cubic SrTiO3 (Pm-3m, #221) | GGA-PBEsol (remark: without LO-TO splitting) | top optical phonon 535 cm⁻¹ [experiment: highest zone-centre phonon = 546 cm⁻¹ (cubic perovskite, earlier experimental reports)]
PtCu2 (P-3m1), +1.5% biaxial strain in the (0001) plane | PET-MAD-S 1.6 (machine-learned potential) (remark: without LO-TO splitting) | top optical phonon 245 cm⁻¹
trigonal SnGe3 (P-3m1, #164), +1.5% equibiaxial strain in (0001) | GFN1-xTB (tight binding) (remark: without LO-TO splitting) | top optical phonon 234 cm⁻¹
tetragonal chalcocite (Cu2S), +1% [110] uniaxial strain | r²SCAN (remark: without LO-TO splitting) | top optical phonon 323 cm⁻¹
ScAl3C3 (P63/mmc) | PET-OMAD-S (machine-learned potential) (remark: without LO-TO splitting) | top optical phonon 779 cm⁻¹
tetragonal HgTlAlTe4 (I-4, #82) | PET-OMAD-S (machine-learned potential) (remark: without LO-TO splitting) | top optical phonon 313 cm⁻¹
cubic MgH2 (Pa-3, #205) | GGA-PBEsol (remark: without LO-TO splitting) | top optical phonon 1287 cm⁻¹
trigonal In2GaSb3 (P3m1, #156) | GGA-PBEsol (remark: without LO-TO splitting) | top optical phonon 206 cm⁻¹
defect chalcopyrite ZnAl2Se4, -1% [001] uniaxial strain | r²SCAN (remark: without LO-TO splitting) | top optical phonon 376 cm⁻¹
trigonal CdZnS2 (P3m1, #156), +4.5% equibiaxial strain in (0001) | GGA-PBE (remark: without LO-TO splitting) | top optical phonon 309 cm⁻¹
marcasite-type RuAs2 (Pnnm, #58), at p = 8 GPa | MACE-MPA-0 (machine-learned potential) (remark: without LO-TO splitting) | top optical phonon 288 cm⁻¹
B2 TaRu (Pm-3m, #221) | GGA-PBE (remark: without LO-TO splitting) | top optical phonon 135 cm⁻¹
VW4GeSi9 (I4mm) | MACE-MPA-0 (machine-learned potential) (remark: without LO-TO splitting) | top optical phonon 405 cm⁻¹
TiBiO3 (Pm-3m) | DFT-LDA (remark: without LO-TO splitting) | top optical phonon 564 cm⁻¹
beta1-PdZn, +2% [100] uniaxial strain | PW91 (remark: without LO-TO splitting) | top optical phonon 178 cm⁻¹
GeS, 2D slab, biaxial strain ε∥ = +0.5% | SevenNet-0 (machine-learned potential) (remark: without LO-TO splitting) | top optical phonon 229 cm⁻¹
ZrS2, 2D slab | GGA-PBEsol (remark: without LO-TO splitting) | top optical phonon 359 cm⁻¹
rhombohedral Sb2Se2Te (R-3m, #166), +1% equibiaxial strain in (0001) | DFT-LDA (remark: without LO-TO splitting) | top optical phonon 187 cm⁻¹
cubic KRu2S6 (Fd-3m, #227) | MACE-MPA-0 (machine-learned potential) (remark: without LO-TO splitting) | top optical phonon 339 cm⁻¹
GaAs | DFT-LDA (remark: without LO-TO splitting) | top optical phonon 272 cm⁻¹ [experiment: highest zone-centre phonon = 268.2 cm⁻¹ (far-infrared ellipsometry)]
low cristobalite (SiO2), shear strain of +0.75% between the [110] and [001] directions | GGA-PBEsol (remark: without LO-TO splitting) | top optical phonon 1177 cm⁻¹ [experiment: unstrained SiO2 (P41212): highest zone-centre phonon = 1196 cm⁻¹ (powder, infrared spectroscopy)]
ST12 Ge, +2.4% [110] uniaxial strain | CHGNet 0.3.0 (machine-learned potential) (remark: doubtful: it relaxed to a cell whose proportions differ from the given one's by over 8%; without LO-TO splitting) | top optical phonon 167 cm⁻¹ [experiment: unstrained Ge (Fd-3m): highest zone-centre phonon = 301 cm⁻¹ (Raman spectroscopy)]
trigonal VTaWC3 (P3m1, #156) | SevenNet-l3i5 (machine-learned potential) (remark: without LO-TO splitting) | top optical phonon 670 cm⁻¹
SiGe (Pmma), +1% biaxial strain in the (001) plane | GFN1-xTB (tight binding) (remark: without LO-TO splitting) | top optical phonon 425 cm⁻¹ [experiment: Si0.5Ge0.5 (diamond-type random alloy, Fd-3m): highest zone-centre phonon = 490 cm⁻¹ (film, 300 K, Raman scattering)]